Simulation summary

Within PET-OMAD-S (machine-learned potential), Mg3ZnSeS3 (space group Cm) is found to have a mean atomic volume of 22.5 A^3/atom. Within SevenNet-0 (machine-learned potential), Nb2CN (space group Imm2, orthorhombic) is found to have a mean atomic volume of 11.5 A^3/atom. Within PBE, barium stannate (space group I4/mcm, tetragonal) is found to have a mean atomic volume of 14.6 A^3/atom. Experiment gives BaSnO3 (Pm-3m) a volume of 13.87 Å³/atom (diffraction). Within SevenNet-l3i5 (machine-learned potential), Ga3PAs2 (space group P3m1, trigonal) is found to have a mean atomic volume of 22.7 A^3/atom.